ordered PbSi0.25Ge0.75 in P3m1, #156 by GGA-PBEsol -> V/N 31.0 Å³ per atom
NbO in Pm-3m, #221, at 10 gigapascals by r²SCAN -> V/N 12.1 Å³ per atom; vs experiment: NbO (Pm-3m) at ambient pressure: volume 12.44 Å³/atom (diffraction)
KInO2 in Pna21 by MACE-MPA-0+D3(BJ) (machine-learned potential) -> V/N 17.9 Å³ per atom
CoRh2Pt in I-4m2, #119 by SevenNet-l3i5 (machine-learned potential) -> V/N 13.9 Å³ per atom